First-principles data

- InS, two-dimensional crystal, +4.5% uniaxial strain along a shortest lattice vector: HSE06@PBE electron affinity 4.4 eV
- SiC (Pmm2), +2.4% biaxial strain in the (010) plane, other dimensions held: PBE density of states within about 0.2 eV of the Fermi level 0.148 states/eV per atom, mean in-plane stress, positive in tension 9.071 GPa
- Al3B3N5Sb (P3m1): rev-vdW-DF2 (remark: doubtful: the cells may differ in a second way, such as a distortion that only some of them made, so their differences needn't come from the stated change) density 3.996 g/cm³, mean distance to the nearest neighbour 1.763 Å, lattice constant a 2.895 Å, lattice constant c 17.47 Å, mean distance from the Sb site to its 3 nearest neighbours 2.416 Å
- NaLiO8Cl2 (Amm2), -2.4% biaxial strain in the (100) plane: HSE03 calculated smallest direct gap 7.537 eV
- VOsC2 (Pnma): PBE energy of formation 0.4 eV/atom
- Mo3Cr3Pb2 (R32): r2SCAN (remark: doubtful) density of states within about 0.2 eV of the Fermi level 0.628 states/eV per atom, spin polarisation near the Fermi level 70.51 %, largest spin moment on one atom 2.958 μB
- lithium niobate-type ZnGeO3: PBE calculated smallest direct gap 1.320 eV
- WS2, two-dimensional crystal: rev-vdW-DF2 electron affinity 4.0 eV
- Na3YF6 (Fm-3m): SevenNet-0 (machine-learned potential) volume 17 Å³/atom
- rutile NbO2 (P42/mnm): r2SCAN energy of formation -2.7 eV/atom; vs expt.: formation enthalpy -190.9 kcal/mol (tetragonal, TiO2 type, 298 K)
- KTcO4 (I4_1/a), at 3 GPa: r2SCAN (remark: doubtful) hole mass (harmonic mean over directions) 3.663 m_e
- Hf3Ti3PtAl2 (Amm2): rSCAN density of states at the Fermi level 0.826 states/eV per atom
- AlBAs2 (Amm2): PET-OMAD-S (machine-learned potential) (remark: doubtful: it includes the strain energy of another functional's geometry) energy of formation 0.5 eV/atom
- TiSi2O6 (C222): HSEsol calculated band gap 6.0 eV
- Zn (I-43d): r2SCAN density of states within about 0.2 eV of the Fermi level 0.310 states/eV per atom
- SrRu2PbO6 (P4/mmm), at 2 GPa: r2SCAN density of states within about 0.2 eV of the Fermi level 0.980 states/eV per atom
- Cs2PbMgBr6 (P4/mmm): PET-OMat-S (machine-learned potential) volume 38 Å³/atom
- Co2Cu3 (R-3m), +3% biaxial strain in the (0001) plane: MACE-MPA-0 (machine-learned potential) energy relative to the unstrained cell 21.29 meV/atom, mean in-plane stress, positive in tension 9.148 GPa
- In2GaAlSe6 (R3), +3% uniaxial strain along [0001]: r2SCAN volume 24 Å³/atom
- rock-salt SnSe: PET-OMat-S (machine-learned potential) volume 28 Å³/atom; vs expt.: volume 27.27 Å³/atom (diffraction)
- Sc2Ge2Se5 (P-3m1): GLLB-SC calculated band gap 1.3 eV
- MgSnSiO5 (Amm2): r2SCAN longest distance from Si to its first shell of neighbours 1.903 Å
- Pb2LaBiO6 (P4/mmm): SevenNet-0 (machine-learned potential) (remark: without LO-TO splitting) top optical phonon 619 cm-1
- Au3Ag2Sn (C2/m), -1.5% biaxial strain in the (001) plane: PBEsol density of states within about 0.2 eV of the Fermi level 0.222 states/eV per atom, energy relative to the unstrained cell 6.386 meV/atom, mean in-plane stress, positive in tension -3.945 GPa
- CuPH4 (Cmmm): LDA volume 8 Å³/atom
- NiAs-type ScTe: PBEsol density of states within about 0.2 eV of the Fermi level 0.770 states/eV per atom, mean Fermi velocity 3.226 10⁵ m/s, Drude plasma energy (mean over directions) 3.198 eV, Drude plasma energy (in the basal plane) 2.886 eV, Drude plasma energy (along c) 3.745 eV, resistivity times mean free path, ρλ (mean over directions) 17.70 10⁻¹⁶ Ω m²
- Ti (Fm-3m): PBEsol volume 17 Å³/atom; vs expt.: Ti (P63/mmc): volume 17.64 Å³/atom (diffraction)
- Ga2TeSe (P-6m2), -0.8% uniaxial strain along [11-20]: r2SCAN+rVV10 calculated smallest direct gap 0.591 eV; vs expt.: GaTe0.5Se0.5 (alloy, monoclinic, C2/m): band gap 1.8 eV (nanostructure, photoluminescence)
- fluorite-type BaCl2: RPBE mean electron mass 0.37 m_e
- MgNb3 (Pm-3n), +2% biaxial strain in the (001) plane: PBEsol volume 18 Å³/atom
- CuSn4 (Ccce): PBE (remark: doubtful) density of states within about 0.2 eV of the Fermi level 0.430 states/eV per atom
- ordered Ba0.75Ca0.25 (Fm-3m): PBE (remark: doubtful) mean Fermi velocity 2.149 10⁵ m/s